Simulation summary

cubic Ni₂SiO₄ (Fd3̄m), (110)-plane biaxial strain: -1.6% by TASK -> magnetic moment 0.57 μB per atom
CaIn2SnO6 (R3), +1.5% biaxial strain in the (10-10) plane, other dimensions held by MS-PBEl -> calculated band gap 1.96 eV
trigonal CdZn₃S₃Te (P3m1) by r²SCAN -> calculated smallest direct gap 0.677 eV
Li3BiS4 (I-42m) by r²SCAN -> lowest optical phonon at the zone centre (negative if imaginary) 96.94 cm⁻¹
orthorhombic Li₂AgPSe₂S₂ (Fmm2) by ωB97X (remark: doubtful: it includes the strain energy of another functional's geometry) -> energy of mixing from Li2AgPS4 and Li2AgPSe4 in the I-42m structure 4.939 meV/atom
tetragonal intermetallic Hf₂MoPd (P4/mmm) by PBEsol -> density of states within about 0.2 eV of the Fermi level 0.663 states/eV per atom, mean Fermi velocity 4.127 10⁵ m/s, shear modulus (Hill average) 64.94 GPa, Young's modulus (Hill average) 172.8 GPa, elastic constant C11 267.3 GPa, elastic constant C12 135.1 GPa
SrMgNH (R3m) by TPSS -> electron effective mass 0.49 electron masses
monoclinic indium aluminum gallium sulfide (In₂AlGaS₄) (Cm), (010)-plane biaxial strain: +0.5% by r²SCAN -> energy relative to the unstrained cell 0.281 meV/atom, mean in-plane stress, positive in tension 0.373 GPa
tetragonal ordered In₀.₇₅Ga₀.₂₅P (P4̄m2) by HSEsol -> calculated smallest direct gap 1.580 eV; vs expt.: In0.75Ga0.25P (P63mc): band gap 1.6 eV (nanostructure, 10 K, photoluminescence assigned to band-to-band emission)
FeRh3Al2 (P4/mmm) by r²SCAN -> formation energy -0.86 eV per atom
TlAlS2 (I-4m2) by MACE-MPA-0 (machine-learned potential) -> formation energy -0.82 eV per atom
orthorhombic Mg₂LaYPd₂Si₄ (C222) by HSE06 -> density of states within about 0.4 eV of the Fermi level 0.203 states/eV per atom, shear modulus (Hill average) 65.22 GPa, Young's modulus (Hill average) 161.2 GPa, highest zone-centre vibration of the computed cell 456.3 cm⁻¹, energy of mixing from MgLaPdSi2 and MgYPdSi2 in the I-4m2 structure 8.920 meV/atom, Poisson's ratio (Hill average) 0.235
monoclinic Sb₃AlNAs₃ (Cm), (001)-plane biaxial strain: +1.5% by PBEsol -> longest distance from Al to its first shell of neighbours 1.856 Å, strain normal to the (001) plane -1.185 %
cubic intermetallic TaNiCu₄ (F4̄3m) by HSE06 -> formation energy 0.12 eV per atom
rhombohedral yttrium scandium oxide (YSc₃O₆) (R3̄) by r²SCAN -> calculated smallest direct gap 4.720 eV
orthorhombic intermetallic MgHfAg₄ (Cmmm), pressurized to 3 GPa by r²SCAN -> volume 17.5 Å³ per atom
hexagonal tantalum zirconium nitride (Ta₃ZrN₄) (P6̄m2) by PBEsol -> phonon-limited resistivity at 300 K 24.4 μΩ cm
orthorhombic ordered In₀.₂₅Ga₀.₇₅N (Amm2), (001)-plane biaxial strain: +1% by PET-OMAD-S (machine-learned potential) -> energy relative to the unstrained cell 1.592 meV/atom, mean in-plane stress, positive in tension 2.024 GPa
SrAg6F8 (R-3), -3% uniaxial strain along [1-100] by PBEsol -> energy relative to the unstrained cell 0.611 meV/atom, uniaxial stress, positive in tension -0.416 GPa
cubic lithium cadmium chloride (LiCdCl₃) (Pm3̄m) by PBEsol -> bulk modulus 36 GPa
trigonal Tl₂SnSTe₂ (P3m1) by HSE06 -> volume 30.5 Å³ per atom
tetragonal Bi₂O₂Te (I4/mmm), (110)-plane biaxial strain: -1.6% by HSE06 -> volume 19.6 Å³ per atom
NbRhPb (F-43m) by LDA -> lowest optical phonon at the zone centre (negative if imaginary) 164.5 cm⁻¹, birefringence (extraordinary less ordinary index) 0.000
orthorhombic intermetallic LiInMn₂Sn₂ (Imma) by BEEF-vdW (remark: doubtful) -> spin polarisation near the Fermi level -23.07 %